formula & space group & system & method & remark & result & measured \\
\hline
HfTiVTa2C5 & Pm & +1.6% biaxial strain in the (001) plane & PBEsol & - & density of states within about 0.4 eV of the Fermi level 0.330 states/eV per atom; energy relative to the unstrained cell 9.568 meV/atom; mean in-plane stress, positive in tension 8.826 GPa & - \\
MnCo$_5$Ga$_2$ & I4/mmm & - & LDA & - & computed band gap 0.00 eV & - \\
Sc$_2$Co$_2$Zn & Immm & - & SCAN & - & density of states within about 0.2 eV of the Fermi level 0.649 states/eV per atom & - \\
La$_2$CoCrO$_6$ & R-3 & - & PBEsol & - & bulk modulus 200 GPa & - \\
Cu$_2$In$_3$Au$_2$ & C2/m & - & PET-MAD-S 1.6 (machine-learned potential) & - & lowest optical phonon at the zone centre (negative if imaginary) 45.06 cm⁻¹ & - \\
Ca2ScRuO6 & C2/m & on the lattice of Sr2ScRuO6 & HSE06 & - & magnetic moment 0.30 μB per atom & - \\
TaAu$_5$ & P4/mmm & ε_[100] = -1.5%, uniaxial & LDA & - & volume 16.5 Å³ per atom & - \\
rock-salt LaSb & Fm-3m & - & RPA@r²SCAN & doubtful: it includes the strain energy of another functional's geometry & formation energy -1.40 eV per atom & formation enthalpy = -70.8 kcal/mol, or -1.54 eV/atom (NaCl type) \\
C$_4$Cl$_6$ & C2/m & - & PBEsol+D3(BJ) & doubtful: it includes the strain energy of another functional's geometry & formation energy 0.09 eV per atom & - \\
Zr$_3$MoC$_4$ & R-3m & - & BEEF-vdW & - & density of states within about 0.2 eV of the Fermi level 0.256 states/eV per atom & - \\
ZnS & P3m1 & - & HISS & - & computed smallest direct gap 3.928 eV & ZnS (zincblende, F-43m): band gap = 3.8 eV (direct) \\
InB$_3$NP$_3$ & Pm & at 12 GPa & SOGGA & - & density of states within about 0.2 eV of the Fermi level 0.240 states/eV per atom & - \\
Ni$_2$Cu$_4$Al$_9$ & P-3m1 & at 10 GPa & r²SCAN & - & volume 13.2 Å³ per atom & - \\
ordered Mg$_{0.2}$Hg$_{0.8}$S$_{0.4}$Se$_{0.6}$ & R3m & - & r²SCAN & - & volume 27.5 Å³ per atom & - \\
MnFeRhGe & F-43m & - & PBEsol & - & density of states within about 0.2 eV of the Fermi level 0.647 states/eV per atom; mean Fermi velocity 1.787 10⁵ m/s; spin polarisation near the Fermi level 88.54 %; shear modulus (Hill average) 91.79 GPa; Young's modulus (Hill average) 243.0 GPa; elastic constant C11 311.2 GPa & - \\
Sr$_2$PbO$_4$ & P2$_1$/c & constrained to the Sr$_2$GeO$_4$ lattice & PBEsol & - & computed band gap 1.78 eV & Sr2PbO4 (Pbam): optical gap = 1.75 eV (roughly, at room temperature, by diffuse reflectance, on a powder) \\
As$_8$Te$_3$ & R-3m & - & r²SCAN+D3(BJ) & - & density of states within about 0.4 eV of the Fermi level 0.181 states/eV per atom & - \\
TaHgCu & P4/nmm & - & revTPSS & - & density of states within about 0.2 eV of the Fermi level 0.579 states/eV per atom & - \\
Ta$_2$V$_4$FeIr & Pm & uniaxially strained by +1% along [010], zero transverse strain & HSE06 & - & computed band gap 0.00 eV & - \\
HfPd8 & I4/mmm & +1% uniaxial strain along [001] & PBEsol+DMFT & - & largest lasting moment of a d shell in the paramagnet 0.044 μB; largest instantaneous moment of a d shell 0.702 μB; mass enhancement of the quasiparticles 1.079 & - \\
Cs2CdSi & Cmcm & - & LDA & doubtful: it includes the strain energy of another functional's geometry & formation energy -0.06 eV per atom & - \\
BeZn$_3$TeS$_3$ & Imm2 & ordering with Cm symmetry, 42% of pairs unlike & r²SCAN0 & - & onset of strong absorption (10 per μm) 4.948 eV; reflectance at 589 nm 16.18 %; refractive index at 589 nm 2.346; extinction coefficient at 589 nm 0.000; refractive index at 193 nm 3.345; extinction coefficient at 193 nm 0.948 & - \\
Ti$_2$Nb$_6$C$_4$AsP$_3$ & Cm & - & HSE12s & - & density of states within about 0.4 eV of the Fermi level 0.247 states/eV per atom & - \\
CaAu4In2Sn & R-3m & - & PBEsol & - & density of states within about 0.2 eV of the Fermi level 0.361 states/eV per atom & - \\
Nb2CSe2 & R-3m & +2% biaxial strain in the (0001) plane, other dimensions held & r²SCAN+D3(BJ) & doubtful: the average over energy may be far from the value at the Fermi level itself, and can even change the other way & density of states within about 0.2 eV of the Fermi level 0.241 states/eV per atom & - \\
Zn$_2$SnAs$_3$ & Cm & chemically ordered, Cm & N12 & doubtful: it includes the strain energy of another functional's geometry & energy relative to the Cc order 7.832 meV/atom & - \\
Cu$_3$VSe$_4$ & Imm2 & - & r²SCAN-L & doubtful: it includes the strain energy of another functional's geometry & formation energy -0.39 eV per atom & - \\
tetragonal KMnF$_3$ & I4/mcm & ε_[001] = +3%, uniaxial & PET-OMat-S+D3(BJ) (machine-learned potential) & not the ground state & volume 15.2 Å³ per atom & unstrained KMnF3 (Pm-3m): volume = 14.70 Å³/atom (298 K, diffraction) \\
Sn$_4$PbSe$_5$ & I4/m & - & PET-OMat-S (machine-learned potential) & - & shear modulus (Hill average) 22.05 GPa; Young's modulus (Hill average) 57.11 GPa; Poisson's ratio (Hill average) 0.295; longitudinal speed of sound in a polycrystal 3.462 km/s; transverse speed of sound in a polycrystal 1.867 km/s; elastic Debye temperature 203.7 K & - \\
EuSrTi$_2$O$_6$ & I-42m & at 4 GPa & HSE12s & - & largest spin moment on one atom 6.711 μB & - \\
ordered CuSn$_{0.5}$Ge$_{0.5}$O$_3$ & Pmm2 & -0.5% (001) biaxial strain & rev-vdW-DF2 & - & density of states within about 0.2 eV of the Fermi level 0.471 states/eV per atom; energy relative to the unstrained cell 0.487 meV/atom; mean in-plane stress, positive in tension -0.911 GPa & - \\
Rb$_2$K$_2$CdBi$_2$ & R-3m & -1% (10-10) biaxial strain & SevenNet-l3i5 (machine-learned potential) & - & volume 51.2 Å³ per atom & - \\